formula; space group; theory; remark; highest phonon wavenumber at q = 0 (without LO–TO splitting) [1/cm]; measured
vacancy-ordered double perovskite Cs₂SnI₆; -; DFT (r2SCAN); without LO-TO splitting; 158; -
LiNiPO4; Pnma; r²SCAN+U, harmonic; without LO-TO splitting; 1139; -
Cr₂O₃; R3̄c; r²SCAN+D3; without LO-TO splitting; 679; -
TiS₃; P2₁/m; BEEF-vdW; without LO-TO splitting; 558; highest zone-centre phonon 556 cm⁻¹ (monoclinic, 300 K, Raman spectroscopy)
B1 MnO; -; DFT (PBEsol); without LO-TO splitting; 281; highest zone-centre phonon 292 cm⁻¹ (antiferromagnetic, rhombohedrally distorted rocksalt, single crystal, 5 K, far-infrared reflectivity)
WOCl₄; I4; r²SCAN+rVV10; without LO-TO splitting; 820; -
NaCl-type YbS; -; HSE06+D3; without LO-TO splitting; 209; zone-centre TO phonon 199 cm⁻¹ (IR)
SiP₂O₇; Pa3̄; PET-OMAD, harmonic, on a structure that the potential relaxed and DFT didn't; without LO-TO splitting; 1322; highest zone-centre phonon 1234 cm⁻¹ (cubic, polycrystal, Ag mode, Raman spectroscopy)
Nb2CAs MAX phase; P63/mmc; PBE+D3; without LO-TO splitting; 628; -
calomel (HgCl); -; PBEsol, harmonic, on the crystal relaxed again in that; without LO-TO splitting; 270; highest zone-centre phonon 270 cm⁻¹ (A1g symmetric Hg-Cl stretch, Raman)
sphalerite (ZnS); -; revPBE+D3; without LO-TO splitting; 286; highest zone-centre phonon 276.9 cm⁻¹ (inelastic neutron scattering at room temperature)
orthorhombic PdSe2; Pbca; rev-vdW-DF2; without LO-TO splitting; 199; highest zone-centre phonon 271.5 cm⁻¹ (orthorhombic puckered pentagonal layered, 300 K, Raman)
zinc-blende AlP; -; rev-vdW-DF2; without LO-TO splitting; 431; zone-centre TO phonon 54.5 meV (zincblende)
Co3O4; Fd-3m; r²SCAN+U, harmonic; without LO-TO splitting; 711; highest zone-centre phonon 691 cm⁻¹ (normal cubic spinel, Raman)
ZnWO₄; P2/c; rVV10; without LO-TO splitting; 857; "highest zone-centre phonon 906.9 cm⁻¹ (wolframite, highest Raman-active mode (Ag); infrared modes not listed, Raman spectroscopy)"
zinc-blende BP; F4̄3m; DFT (PBE); without LO-TO splitting; 800; highest zone-centre phonon 794 cm⁻¹ (zinc blende, 300 K, Raman scattering)